| formula | space group | system | functional | result | observed |
|---|---|---|---|---|---|
| ordered CdS0.25Te0.75 | Pm | - | PBEsol | mass density 6.059 g/cm3; ⟨d_NN⟩ 2.707 Å; unit-cell edge length a 7.167 Å; lattice constant b 4.179 Å; unit cell dimension c 7.934 Å; β angle of the conventional unit cell 94.55 degrees | - |
| ordered Sb2Te0.5Se0.5 | P-3m1 | - | PBEsol | mass density 6.686 g/cm3; ⟨d_NN⟩ 2.933 Å; unit-cell edge length a 4.166 Å; unit cell dimension c 22.92 Å; average distance from the Sb site to the atoms in its nearest-neighbour shell 3.018 Å | - |
| LaIr3Si2 | P6/mmm | - | PBEsol | mass density 12.91 g/cm3; ⟨d_NN⟩ 2.574 Å; unit-cell edge length a 5.584 Å; unit cell dimension c 3.674 Å; average Ir-site bond length (4 nearest neighbors) 2.444 Å | - |
| HgSb4 | P21/c | - | PBE | mass density 6.622 g/cm3; ⟨d_NN⟩ 2.840 Å; unit-cell edge length a 6.552 Å; lattice constant b 5.516 Å; unit cell dimension c 9.663 Å; β angle of the conventional unit cell 99.05 degrees | - |
| AuCoSn8 | C222 | - | PBEsol | mass density 8.673 g/cm3; ⟨d_NN⟩ 2.684 Å; unit-cell edge length a 6.401 Å; lattice constant b 11.30 Å; unit cell dimension c 6.383 Å; average Co-site bond length (8 nearest neighbors) 2.667 Å | - |
| ordered ZrS1.5Te0.5 | P3m1 | - | r2SCAN+rVV10 | mass density 4.552 g/cm3; ⟨d_NN⟩ 2.639 Å; unit-cell edge length a 3.647 Å; unit cell dimension c 12.87 Å; average Zr-site bond length (6 nearest neighbors) 2.672 Å | - |
| Li2PdIn | F-43m | - | PBEsol | mass density 6.216 g/cm3; ⟨d_NN⟩ 2.732 Å; unit-cell edge length a 6.310 Å; average In-site bond length (8 nearest neighbors) 2.732 Å | - |
| LaPd3N2I2 | Cc | - | PBE | mass density 6.334 g/cm3; ⟨d_NN⟩ 2.220 Å; unit-cell edge length a 11.63 Å; lattice constant b 11.67 Å; unit cell dimension c 5.903 Å; β angle of the conventional unit cell 104.4 degrees | - |
| ordered Ge0.25Si0.75O2 | P312 | ordered P312 structure with 38% unlike-atom pairs | PBEsol | mass density 2.414 g/cm3; ⟨d_NN⟩ 1.630 Å; unit-cell edge length a 5.084 Å; unit cell dimension c 17.51 Å | - |
| rock-salt ScN | - | biaxially strained by +2.4% in the (001) plane | PBE | mass density 4.132 g/cm3; ⟨d_NN⟩ 2.226 Å; minimum distance from Sc to its nearest neighbors 2.226 Å; distance from Sc to its farthest first-shell neighbor 2.307 Å; strain along the (001) plane normal -1.208 % | unstrained ScN (B1, Fm-3m): density = 4.21 g/cm³ |
| MnCoNi | P3m1 | - | PBE | mass density 8.476 g/cm3; ⟨d_NN⟩ 2.410 Å; unit-cell edge length a 3.994 Å; unit cell dimension c 2.447 Å; average Mn-site bond length (8 nearest neighbors) 2.426 Å | - |
| ordered Mg0.25Cd0.25Zn0.5S | Cm | - | PBEsol | mass density 3.838 g/cm3; ⟨d_NN⟩ 2.364 Å; unit-cell edge length a 14.44 Å; lattice constant b 3.915 Å; unit cell dimension c 6.824 Å; β angle of the conventional unit cell 117.4 degrees | - |
| WNbCN | P4/mmm | - | PBEsol | mass density 12.04 g/cm3; ⟨d_NN⟩ 2.172 Å; unit-cell edge length a 3.100 Å; unit cell dimension c 4.344 Å; average W-site bond length (6 nearest neighbors) 2.185 Å | - |
| V2AsPO8 | I-4 | - | PBEsol | mass density 2.645 g/cm3; ⟨d_NN⟩ 1.678 Å; unit-cell edge length a 7.467 Å; unit cell dimension c 15.12 Å; average V-site bond length (4 nearest neighbors) 1.874 Å | - |
| ordered Zn0.5Hg0.5Se0.25Te0.75 | Pmm2 | - | PBE | mass density 6.554 g/cm3; ⟨d_NN⟩ 2.663 Å; unit-cell edge length a 4.440 Å; lattice constant b 8.937 Å; unit cell dimension c 6.344 Å; average Zn-site bond length (4 nearest neighbors) 2.654 Å | - |
| 1T-TiSe2 | - | - | rVV10 | mass density 5.078 g/cm3; ⟨d_NN⟩ 2.583 Å; unit-cell edge length a 3.581 Å; unit cell dimension c 6.060 Å; average Ti-site bond length (6 nearest neighbors) 2.583 Å | density = 5.26 g/cm³ (hexagonal), a = 3.537, c = 6.007 Å (1T, powder) |